DFT results

We ran WC on AgTeSe₄ (110) (space group #13) (11.9 Å slab) (remark: doubtful: it includes the strain energy of another functional's geometry) and found that its surface energy σ is 0.13 J m-2. When In substituting for Pb (site 1 of 2) in LiScPb2O6 (space group R3) (12.5% In) is calculated with PBE0, the net μ_spin per cell is 1 μ_B and the highest spin magnetic moment among all atomic sites is 0.181 μ_B. We ran r2SCAN meta-GGA on TaWMo₃ (010) (space group #8) (4.5 Å slab) and found that its work function Φ is 4.49 eV. We ran r2SCAN+rVV10 on neutral Mo on the Co site (Mo_Co) (site 3 of 4) in TaNb₂MoCo₁₂ (space group #107) (pure-element reservoirs, 32-atom supercell) and found that its energy of formation is 1.09 eV. We ran HSE06@PBE on the (010) surface of KCNS (space group Pbcm) (13.1 Å film) and found that its valence band maximum below the vacuum level is 6.65 eV. We ran OFR2 on MgNi₂P₂ (100) (space group #139) (11.5 Å slab) and found that its average DOS within approximately ±0.2 eV of the Fermi level is 0.428 states/eV per atom. We ran HSE06 hybrid DFT on LaPd₄Ge₂ (001) (space group #136) (3.9 Å slab) and found that its work function Φ is 4.05 eV. When Hf₂TaAu (110) (space group #123) (7.1 Å slab) is calculated with HSE06 hybrid DFT, the work function Φ is 4.23 eV. We ran HSE06 hybrid DFT on Ag₅Ga₄ (110) (space group #139) (14.0 Å slab) (remark: doubtful: it includes the strain energy of another functional's geometry) and found that its surface energy σ is 0.47 J m-2. We ran HSE06 hybrid DFT on LiAg₃Cl₄ (space group #121) and found that its calculated largest energy gap near the Fermi level is 3.425 eV and its calculated electronic gap between occupied and empty levels is 3.425 eV. When substitutional Pd on the Pt site (Pd_Pt) (site 3 of 5) in Mg₃CrPt₁₂ (space group #123) (substituted fraction x = 1/24) is calculated with MACE-MPA-0 (machine-learned potential), the ΔE_sub is 0.10 eV. When substitutional K on the Ba site (K_Ba) in BaPt₂Ga₂ (space group #139) (substituted fraction x = 1/5) is calculated with DFT (PBEsol), the ΔE_sub is 1.76 eV. We ran DFT (PBEsol) on neutral Co on the Nb site (Co_Nb) in Nb₃Co (space group #223) (32-atom simulation cell) and found that its average DOS within approximately ±0.4 eV of the Fermi level is 1.093 states/eV per atom. When Zr₂S₃Se (space group #31) is calculated with DFT-LDA, the calculated VBM–CBM gap is 0.68 eV. We ran HSE06 hybrid DFT on substitutional As on the N site (As_N) (site 1 of 4) in In₄Ga₃N₇ (space group #119) (dopant: As, 7.14%) and found that its calculated largest energy gap near the Fermi level is 0.299 eV and its calculated electronic gap between occupied and empty levels is 0.299 eV. We ran DFT-LDA on Ga₅PAs₂Sb₂ (010) (space group #8) (8.2 Å slab) and found that its calculated VBM–CBM gap is 0.88 eV. When substitutional Cr on the In site (Cr_In) in thortveitite-type In₂Ge₂O₇ (space group #12) (substituted fraction x = 1/6) is calculated with HSE06 hybrid DFT, the a-axis lattice constant is 6.610 Å, the b-axis lattice constant is 8.751 Å, the cell parameter along the c axis is 4.915 Å, the average distance from the impurity site to the 6 nearest atoms is 2.007 Å and the relative variation of the volume per atom is -2.709 %. When CaFe₂Al₃ (space group #63) is calculated with HSE06 hybrid DFT, the average DOS within approximately ±0.4 eV of the Fermi level is 0.317 states/eV per atom, the spin polarisation near the Fermi level is -0.16 % and the highest spin magnetic moment among all atomic sites is 2.642 μ_B. We ran PET-OMat-S (machine-learned potential) on MnCo₃ (space group #187) and found that its bulk elastic modulus is 69 GPa. We ran OFR2 on Ta2Co (space group I4/mcm) and found that its average DOS within approximately ±0.4 eV of the Fermi level is 0.922 states/eV per atom. When La₂PdGe₂ (space group #12) is calculated with EV93, the average DOS within approximately ±0.4 eV of the Fermi level is 0.608 states/eV per atom. We ran PET-OMat-S (machine-learned potential) on Nb₁₁ReAl₄ (space group #9) (long dopant–dopant distance) (remark: doubtful: the cell, or its vacuum, may be too small for this result) and found that its energy change ΔE on forming the pair from isolated defects is 0.057 eV. We ran HSE06 hybrid DFT on Pb substituting for Ag in Mg13Ag2 (space group P-1) (1 in 6) and found that its ΔE_sub is 0.42 eV. We ran DFT-LDA on a neutral vacancy on the N sublattice (V_N) (site 8 of 8) in In₂GaAl₅N₈ (space group #8) (pure-element reservoirs, 32-atom supercell) (remark: doubtful: it includes the strain energy of another functional's geometry) and found that its energy of formation is 4.99 eV. When Sr2Zr3O8 (space group C2/m) is calculated with MACE-MPA-0+D3(BJ) (machine-learned potential), the volume per atom is 15.6 Å^3/atom. We ran r2SCAN meta-GGA on In₂Al₃Sb₅ (100) (space group #119) (4.5 Å slab) and found that its conduction band minimum below the vacuum level is 3.62 eV. We ran r2SCAN meta-GGA on substitutional Ca on the Mg site (Ca_Mg) in MgRh₂Pt (space group #123) (substituted fraction x = 1/8) and found that its ΔE_sub is 0.51 eV. When Sc₃RhCo₂ (space group #123) is calculated with PBEsol+DMFT, the largest paramagnetic-state d-shell local moment at long times is 0.254 μ_B, the highest instantaneous on-site magnetic moment of the d electrons is 1.432 μ_B and the ratio of the quasiparticle effective mass to the band mass is 1.480. When substitutional As on the Se site (As_Se) (site 4 of 5) in Ge₇SSe₅Te (space group #8) (substituted fraction x = 1/15) is calculated with HSE06 hybrid DFT, the calculated largest energy gap near the Fermi level is 0.392 eV and the calculated electronic gap between occupied and empty levels is 0.000 eV. When InAl₄As₃Sb₂ (100) (space group #5) (18.8 Å slab) is calculated with DFT (PBEsol), the valence band maximum below the vacuum level is 5.04 eV. When rutile IrO₂ is calculated with r2SCAN+D3(BJ), the volume per atom is 10.5 Å^3/atom. In the lab, it shows a volume of 10.68 Å³/atom (diffraction). We ran HSE06+D3 on a 2D sheet of Hf₂TiS₂Se₄ (space group #12) (layer count 2) and found that its cleaving energy is 0.27 J m-2.